Formula, Symmetry, Method, Remark, Volume [Å³/atom], lab value
Ge3SSeTe, "P3m1, No. 156", SevenNet-l3i5 (machine-learned potential), doubtful: it relaxed to a cell whose proportions differ from the given one's by over 8%, 24.6, -
zincblende aluminum monophosphide, "F-43m, No. 216", r2SCAN, -, 20.6, -
TaHf2Si9C12, "P31m, No. 157", PET-OMat-S (machine-learned potential), -, 11.7, -
PdPt3Mo2, "Pmm2, No. 25", PET-OMat-S (machine-learned potential), -, 15.3, -
GaAlBeO4, "P2_1/m, No. 11", MACE-MPA-0 (machine-learned potential), -, 11.1, -
Hg4Cd4Se4TeS3, Imm2, Stillinger-Weber (force field), -, 27.4, -
rocksalt zirconium(IV) carbide, -, r2SCAN, -, 13.1, "volume 12.98 Å³/atom (298 K, diffraction)"
ordered BeSi0.75Ge0.25AsP, "Cm, No. 8", SevenNet-0 (machine-learned potential), -, 18.2, -
SiO2, Pna21, PBEsol, -, 15.2, SiO2 (P3121): volume 12.58 Å³/atom (diffraction)
NiCoHfSi2, "I-4m2, No. 119", PET-OMat-S (machine-learned potential), -, 13.4, -
Zn2Ag, "P6_3/mmc, No. 194", r2SCAN, -, 15.0, -
4H-stannic sulfide, -, LDA, -, 21.6, -
ordered Sn0.3Ge0.4Si0.3, "Cm, No. 8", PBEsol, -, 25.7, -
Nb2SrBa3O9, "P-3m1, No. 164", r2SCAN, -, 15.7, Nb2SrBa3O9 (P63/mmc): volume 16.33 Å³/atom (diffraction)
Fe2KAs2, "I4/mmm, No. 139", PBEsol, -, 18.9, -
boron antimonide (BSb), "F-43m, No. 216", r2SCAN+D3(BJ), -, 17.9, -
trisilver phosphate (Ag3PO4), "P-43n, No. 218", MACE-MPA-0 (machine-learned potential), -, 14.4, volume 13.68 Å³/atom (diffraction)
Al2Ru6Nb3Ti, "P-3m1, No. 164", PBEsol, -, 14.5, -
cesium calcium tribromide (CsCaBr3), "P6_3/mmc, No. 194", r2SCAN, -, 38.0, -
In2PAs, P3m1, PBEsol, -, 26.8, -
Ge4Si3C, P3m1, PBE, -, 19.7, -
Ni3Ru2Si10, "Immm, No. 71", r2SCAN, -, 13.7, -
Ruddlesden-Popper Ba2PbO4, I4/mmm, PBEsol, -, 17.5, volume 17.53 Å³/atom (diffraction)
GeBi2Te4, "R-3m, No. 166", rVV10, -, 33.9, volume 29.61 Å³/atom (diffraction)
AgNa2LiO2, "C2/c, No. 15", MACE-MPA-0 (machine-learned potential), -, 15.4, -
Cu4Ni, "R-3m, No. 166", EAM (force field), -, 11.7, -
Be2PI, "R3m, No. 160", r2SCAN+D3(BJ)-ATM, -, 20.7, -
Al4Sb3N, P-43m, PBEsol, -, 22.9, -
ordered Ge0.5Si0.5O2, "Pmn2_1, No. 31", PBEsol, -, 8.6, -
HfMn3Fe3Si4Ge2, P1, PET-OMat-S (machine-learned potential), not the ground state, 13.0, -
Mg5ZnO6, P31m, MACE-MPA-0+D3(BJ) (machine-learned potential), -, 11.9, -
ordered GaTe0.5S0.5, "R3m, No. 160", PET-OMat-S+D3(BJ) (machine-learned potential), -, 25.7, -